Calculations on Sr2CoAl6 in Fm-3m with PBE yield an average volume per atom of 20.3 Å3/atom.
Calculations on GdIrPt in Imma with r2SCAN yield an average volume per atom of 18.4 Å3/atom.
Calculations on Na2ZrSiO5 in P4/nmm with r2SCAN yield an average volume per atom of 12.6 Å3/atom. As measured, Na2ZrSiO5 (P21/c) has a volume of 12.52 Å³/atom (diffraction).
With r2SCAN, we obtain for Sr2LaTa3O11 in Immm an average volume per atom of 14.3 Å3/atom. When it is measured, the volume is 13.71 Å³/atom (diffraction).
Calculations on GdC4 in C2/m with r2SCAN yield an average volume per atom of 11.6 Å3/atom.
With r2SCAN, we obtain for YRuZnH6 in F-43m an average volume per atom of 8.8 Å3/atom.
With PBE, we obtain for NaLaTi2O6 in Pmma an average volume per atom of 11.8 Å3/atom.
With r2SCAN+rVV10, we obtain for Gd2FeI2 in P-3m1 an average volume per atom of 31.3 Å3/atom.
With r2SCAN+rVV10, we obtain for Tl2AgGaF6 in Fm-3m an average volume per atom of 15.6 Å3/atom.
Calculations on K35F39 in P2/m with r2SCAN+rVV10 yield an average volume per atom of 19.4 Å3/atom.
With r2SCAN, we obtain for Nb2Si in I4/mcm an average volume per atom of 16.3 Å3/atom.
With PBE, we obtain for Li3Ca4Zn5 in P-6m2 an average volume per atom of 22.0 Å3/atom.
With r2SCAN+U, we obtain for Na2MoF6 in C2/m an average volume per atom of 19.1 Å3/atom.
Calculations on RbBiFe2O5 in Cmc2_1 with r2SCAN+rVV10 yield an average volume per atom of 15.0 Å3/atom.
Calculations on RaHfF6 in R-3m with r2SCAN+rVV10 yield an average volume per atom of 15.9 Å3/atom.
With PBE, we obtain for Ca2ScRh3 in R-3m an average volume per atom of 19.5 Å3/atom.
Calculations on NbC in P6_3/mmc with r2SCAN yield an average volume per atom of 11.2 Å3/atom. Measurements on NbC (Fm-3m) find a volume of 11.16 Å³/atom (diffraction).
With r2SCAN, we obtain for Tb2S3 in R-3c an average volume per atom of 25.6 Å3/atom.
Calculations on Rb2Sn2BrF5 in Cm with HSE06 yield an average volume per atom of 27.0 Å3/atom.
With r2SCAN, we obtain for KGeCl3 in P2_1/m an average volume per atom of 29.1 Å3/atom.
Calculations on Cu2PdCl4 in P1 (non-spin-polarized) with HSEsol yield an average volume per atom of 20.7 Å3/atom.
With r2SCAN, we obtain for ScBeGe in I4_1md an average volume per atom of 15.7 Å3/atom.
Calculations on CaGa2Se4 in I-4 with rev-vdW-DF2 yield an average volume per atom of 26.1 Å3/atom. Experimentally, CaGa2Se4 (Fddd) has a volume of 25.00 Å³/atom (diffraction).
Calculations on BaMn3O4 in Pmn2_1 with PBE+U yield an average volume per atom of 16.2 Å3/atom.